Computed values

formula, symmetry, method, calculated electronic band gap [eV], experiment
Li6NI3, #87, GW (G0W0@HSE06), 4.53, -
PtGeS, #29, DFT (PBE), 0.72, -
MnAg2F6, #164, hybrid DFT (HSE06), 3.67, -
BiBaF6, #148, hybrid DFT (HSE06), 1.38, -
BiAcRa2O6, #148, hybrid DFT (HSE06), 3.37, -
K2C2O5, P21, hybrid DFT (HSE06), 7.01, -
NaAsS2, #14, DD-RSH-CAM with spin-orbit coupling, 2.55, band gap 2.23 eV
SrB2O3F2, #4, an optimally tuned hybrid with spin-orbit coupling, 11.01, -
InAg3Cs2Te4, #132, r2SCAN+rVV10, 1.14, -
TiTlCsO3, #63, DFT (r2SCAN), 3.19, -
InSr3O, #221, DFT (PBE), 0.00, -
HfSr2S4, #139, hybrid DFT (HSE06), 1.34, -
GaAlPoTe4, I-4, hybrid DFT (HSE06), 1.98, -
brannerite-type zinc metavanadate, #12, DFT (r2SCAN), 2.63, "band gap 2.09 eV (powder, diffuse reflectance)"
RuFeSb4, #10, hybrid DFT (HSE06), 0.00, -
YOCl (yttrium oxychloride), #59, hybrid DFT (HSE06), 6.51, -
Ag2RbAs, #141, hybrid DFT (HSE06), 0.90, -
Mn3Cu2Te4, #111, r2SCAN+rVV10, 1.11, -
PtAgTe4, #164, r2SCAN+rVV10, 0.00, -
SnI2F2, #139, an optimally tuned hybrid with spin-orbit coupling, 2.30, -
SiHF3 (trifluorosilane), #36, hybrid DFT (HSE06), 9.98, -
MnAuS2O8, #2, r2SCAN+U, 0.90, -
Zr3Sr3Se2S4, #189, HSEsol, 0.00, -
spinel SnInCuS4, #74, DFT (r2SCAN), 0.70, "SnInCuS4 (alloy, Fd-3m): band gap 1.52 eV (UV-vis-NIR spectroscopy)"